Computed values

| crystal | symmetry | system | theory | remark | result | measured |
|---|---|---|---|---|---|---|
| TaSiC₂ | P6₃mc, No. 186 | - | LDA | - | volume 11.9 Å³ per atom | - |
| CaTiO₂Te | P3m1, No. 156 | - | SevenNet-0 (machine-learned potential) | without LO-TO splitting | highest zone-center phonon frequency 529 cm⁻¹ | - |
| TiSi3C4 | P-4m2 | - | PBEsol | - | hole mass (harmonic mean over directions) 0.653 m_e; shear modulus (Hill average) 94.66 GPa; Young's modulus (Hill average) 246.0 GPa; elastic constant C11 430.1 GPa; elastic constant C12 42.06 GPa | - |
| Ga₄TeSeS₂ | P3m1, No. 156 | +0.8% biaxial strain in the (0001) plane | PBE+D3(BJ) | - | volume 24.7 Å³ per atom | - |
| WMoS₄ | P-6m2, No. 187 | at 1.5 GPa | PBE+D3(BJ) | - | volume 16.9 Å³ per atom | - |
| cinnabar-type CdTe | - | - | r2SCAN | - | volume 31.4 Å³ per atom | CdTe (F-43m): volume = 34.01 Å³/atom (diffraction) |
| Tl₆Sb₅Bi | P-4m2, No. 115 | - | optB88-vdW | - | theoretical band gap 0.00 eV | - |
| InSc3O6 | R-3 | - | PBE | - | density 4.691 g/cm³; mean distance to the nearest neighbour 2.082 Å; lattice constant a 5.408 Å; lattice constant c 28.98 Å; mean distance from the Sc site to its 6 nearest neighbours 2.146 Å | - |
| Ni₄GeSi₃ | R3, No. 146 | - | PET-OMat-S (machine-learned potential) | - | elastic constant C44 24.49 GPa | - |
| GeSb₂S₄ | I-4m2, No. 119 | at 1 GPa | RPBE | - | volume 23.7 Å³ per atom | - |
| omega-phase Ti | - | +0.5% uniaxial strain along [11-20] | LDA | - | density of states within about 0.2 eV of the Fermi level 1.036 states/eV per atom; mean Fermi velocity 2.195 10⁵ m/s | - |
| Ti₃Ag | Pm-3m, No. 221 | - | r2SCAN | - | elastic constant C44 6.46 GPa; Poisson's ratio (Hill average) 0.454; longitudinal speed of sound in a polycrystal 4.718 km/s; transverse speed of sound in a polycrystal 1.375 km/s; elastic Debye temperature 181.7 K | - |